AsGa2N (space group R3m, no. 160) was studied in PBEsol+D3(BJ) (remark: doubtful: it includes the strain energy of another functional's geometry), where its formation enthalpy equals -0.1 eV per atom.
CoNi3Si4 (space group R3, no. 146) (-1.5% (0001) biaxial strain) was studied in MACE-MPA-0 (machine-learned potential), where its volume equals 11 Å³ per atom.
Within DFT-PBEsol, K2O5Si2 (space group I4_1/a, no. 88) (biaxially strained by +2% in the (110) plane, cell otherwise fixed) (remark: doubtful) is found to have a hole effective mass (harmonic mean over directions) of 5.315 m0.
Co6Ga16RhV6 (space group Fm-3m, no. 225) was studied in DFT-PBE, where its lattice parameter a equals 11.73 Å.
Within rigid-ion Morse (force field), O2Sn (space group P3_221, no. 154) (with the lattice vectors of TiO2) (remark: without LO-TO splitting) is found to have a top zone-centre optical mode of 869 cm-1. Experimentally, unstrained O2Sn (rutile, P42/mnm) has a highest zone-centre phonon of 782 cm⁻¹ (single crystal, B2g, Raman active).
CuSe (space group P4/nmm) was studied in rev-vdW-DF2, where its volume equals 19 Å³ per atom. Experimentally, CuSe (P63/mmc) has a volume of 19.31 Å³/atom (diffraction).
Within PET-OMAD-S (machine-learned potential), bcc In is found to have an energy per atom referenced to the Pm-3m structure of -103.1 meV per atom.
Within HSE03, a sheet of CuSn3O4 is found to have a maximum spin magnetic moment on a single atom of 0.680 Bohr magnetons.
Pm (space group Fm-3m, no. 225) was studied in MACE-MPA-0 (machine-learned potential), where its bulk modulus equals 33 GPa. As measured, Pm (P63/mmc) has a bulk modulus of 38 GPa (298 K).
O2Si (space group Cmce, no. 64) (+1.5% strain applied along the [010] axis) was studied in BKS (force field), where its E_strain equals 0.899 meV per atom and its uniaxial stress σ (positive in tension) equals 1.251 GPa.
Within DFT (LDA), Ag3V (space group Pm-3m, no. 221) is found to have a formation enthalpy of 0.4 eV per atom.
Within DFT-r2SCAN, Se4Ti5 (space group I4/m, no. 87) (+0.75% (001) biaxial strain) is found to have a N(E) within ~0.2 eV of EF of 0.727 states/eV per atom, an E_strain of 1.287 meV per atom and a direction-averaged in-plane stress σip (positive for tension) of 1.384 GPa.
Within DFT-PBEsol, Fe5Co2 (space group Fmmm) is found to have a net spin moment of 2.2 μ_B/atom.
Ga6Al2P7As (space group P3m1) (+2.25% biaxial strain in the (0001) plane) was studied in rSCAN, where its calculated smallest valence-to-conduction band gap at the same k-point equals 1.368 eV.
A two-dimensional (2D) nanosheet of Se2Zr was studied in WC, where its calculated bandgap energy equals 0.4 eV.
MgSi2 (space group R-3m, no. 166) (-0.8% strain applied along the [0001] axis) was studied in DFT-PBEsol, where its lattice parameter a equals 3.722 Å, its cell length c equals 14.15 Å, its calculated density equals 2.361 g/cm^3, its mean NN distance equals 2.532 Å, its smallest first-neighbour distance of silicon equals 2.381 Å and its longest Si–X distance (X = first-shell neighbor) equals 2.381 Å.
orthorhombic GeS was studied in DFT-HSE06, where its calculated bandgap energy equals 1.4 eV. As measured, it has a band gap of 1.7 eV (orthorhombic distorted rocksalt).
Within PET-MAD-S 1.6 (machine-learned potential), AgCu2Ni (space group I-4m2, no. 119) (-1.2% strain applied along the [110] axis) is found to have an E_strain of 0.897 meV per atom and a uniaxial stress σ (positive in tension) of -1.879 GPa.
GeRu (space group Pm-3m, no. 221) was studied in PET-OMat-S (machine-learned potential), where its formation enthalpy equals -0.2 eV per atom.
Ba2Ag2PBi (space group P-6m2) was studied in DFT-PBEsol (remark: doubtful), where its cell length c equals 8.954 Å.
Within DFT (LDA), O4SnZr (space group Pnc2, no. 30) is found to have an electron effective mass m* of 0.55 m0.
HfNbO4 (space group P-4m2, no. 115) (-3% strain applied along the [100] axis) was studied in MACE-MPA-0 (machine-learned potential), where its E_strain equals 5.887 meV per atom and its uniaxial stress σ (positive in tension) equals -5.601 GPa.
bcc Ta was studied in revPBE, where its bulk modulus equals 196 GPa. Experiment gives it a bulk modulus of 200 GPa (bcc).
Within revTPSS, Co2FePt (space group P2/m, no. 10) is found to have a net spin moment of 1.6 μ_B/atom.